Computed values

Q: What does DFT-r2SCAN give for SrFeOS (I212121, No. 24)?
A: The largest atomic moment is 3.11 μB, the magnetisation is 0.00 T and the lead of parallel spins over the best other order is -97.8 meV per magnetic atom.

Q: What does DFT-r2SCAN give for CsNp2Se6 (Immm, No. 71)?
A: The largest atomic moment is 3.45 μB and the size of the spin polarisation at Fermi level is 100 %.

Q: What does DFT-PBE give for CoRh9 (C2/m, No. 12)?
A: The largest atomic moment is 1.82 μB, the magnetisation is 0.00 T, the size of the spin polarisation at Fermi level is 0.0 % and the lead of parallel spins over the best other order is -30 meV per magnetic atom.

Q: What does r2SCAN+rVV10 give for Cu13Ti5Se16 (Pmm2, No. 25) (remark: the magnetic order is undecided)?
A: The largest atomic moment is 0.65 μB, the magnetisation is 0.02 T and the lead of parallel spins over the best other order is 0.0 meV per magnetic atom.

In the lab, KFeO2 (Pbca) shows an ordered moment of 3.91 μB (for Fe).
Q: What does r2SCAN+U+rVV10 give for KFeO2 (I-42d)?
A: The largest atomic moment is 3.68 μB, the magnetisation is 0.00 T and the lead of parallel spins over the best other order is -305 meV per magnetic atom.

Task: estimate the DFT-r2SCAN result for ThFe3Co2 (P6/mmm).
Answer: largest atomic moment 2.79 μB, magnetisation 1.31 T, size of the spin polarisation at Fermi level 60 % and lead of parallel spins over the best other order 113 meV per magnetic atom

Task: estimate the DFT-r2SCAN result for Cs3CuBr2F3 (P-1) (remark: the magnetic order is undecided).
Answer: largest atomic moment 0.75 μB, magnetisation 0.04 T and lead of parallel spins over the best other order 0.0 meV per magnetic atom

Experiment gives CuWO4 (P-1) an ordered moment of 0.67 μB (for Cu).
Q: What does DFT-r2SCAN give for triclinic copper tungstate?
A: The largest atomic moment is 0.68 μB and the magnetisation is 0.00 T.

Task: estimate the DFT-PBE result for Gd2CSe (P63mc).
Answer: largest atomic moment 6.89 μB, magnetisation 0.00 T and lead of parallel spins over the best other order -2 meV per magnetic atom

Task: estimate the r2SCAN+U result for Sr2CoTi2O7 (Cmcm).
Answer: largest atomic moment 0.94 μB, magnetisation 0.00 T and lead of parallel spins over the best other order -4.3 meV per magnetic atom

Task: estimate the DFT-r2SCAN result for MnCoB (Pmma, No. 51).
Answer: largest atomic moment 3.37 μB, magnetisation 0.00 T, size of the spin polarisation at Fermi level 0.0 % and lead of parallel spins over the best other order -5.5 meV per magnetic atom

Q: What does DFT-PBEsol give for K4Sc3Ti2S10 (C2/m, No. 12) (remark: the magnetic order is undecided)?
A: The largest atomic moment is 0.35 μB, the magnetisation is 0.03 T, the size of the spin polarisation at Fermi level is 90 % and the lead of parallel spins over the best other order is 0.0 meV per magnetic atom.